{"compound": "rhombohedral ReCl3", "space_group": "R-3m", "method": "PET-OMATPES (a learned potential that was trained on r²SCAN), at its own relaxed structure and not DFT's", "formation energy [eV/atom]": -0.9, "measured": "formation enthalpy = -264 kJ/mol (298 K)"}
{"compound": "P-phase NaNbO3", "space_group": "Pbcm", "method": "MS2", "formation energy [eV/atom]": -2.6, "measured": "formation enthalpy = -1325 kJ/mol (rhombic, 298 K)"}
{"compound": "rock salt VO", "method": "BEEF-vdW", "spin moment of V [μB]": 1.92}
{"compound": "tetragonal CaWO4", "method": "RPBE", "elastic constant C33 [GPa]": 93.7, "elastic constant C44 [GPa]": 23.3, "elastic constant C66 [GPa]": 27.3, "measured": "C33 = 127 GPa (tetragonal, single crystal, 298 K), C44 = 35.6 GPa (4.2 K, ultrasound velocities), C66 = 40.3 GPa (1.5 K, ultrasound velocities)"}
{"compound": "CsGdCdSe3", "space_group": "Cmcm", "method": "DFT (PBE)", "volume [Å³/atom]": 33, "measured": "volume = 31.48 Å³/atom (153 K, diffraction)"}
{"compound": "alpha-Ca", "method": "MS2", "bulk modulus [GPa]": 18, "measured": "bulk modulus = 17.2 GPa"}
{"compound": "Cs2SO4", "space_group": "Pnma", "method": "RPBE", "volume [Å³/atom]": 24, "measured": "volume = 20.13 Å³/atom (diffraction)"}
{"compound": "vacancy-ordered double perovskite Cs2SnBr6", "space_group": "Fm-3m", "system": "on the r2SCAN+rVV10 structure", "method": "r²SCAN0", "calculated least direct gap [eV]": 3.29}
{"compound": "Ba2Cu3O4Cl2", "space_group": "I4/mmm", "method": "DFT (PBE)", "formation energy [eV/atom]": -1.5}
{"compound": "orthorhombic BaAg2SnS4", "space_group": "I222", "method": "r²SCAN+rVV10, corrected for spin-orbit coupling", "calculated least direct gap [eV]": 1.21}
{"compound": "orthorhombic CsTbCdSe3", "space_group": "Cmcm", "method": "MS2", "volume [Å³/atom]": 32, "measured": "volume = 31.23 Å³/atom (153 K, diffraction)"}
{"compound": "InP", "method": "DFT (r2SCAN)", "elastic constant C33 [GPa]": 98.1, "elastic constant C44 [GPa]": 45.9, "elastic constant C66 [GPa]": 45.9, "measured": "C44 = 46 GPa (single crystal, 298 K)"}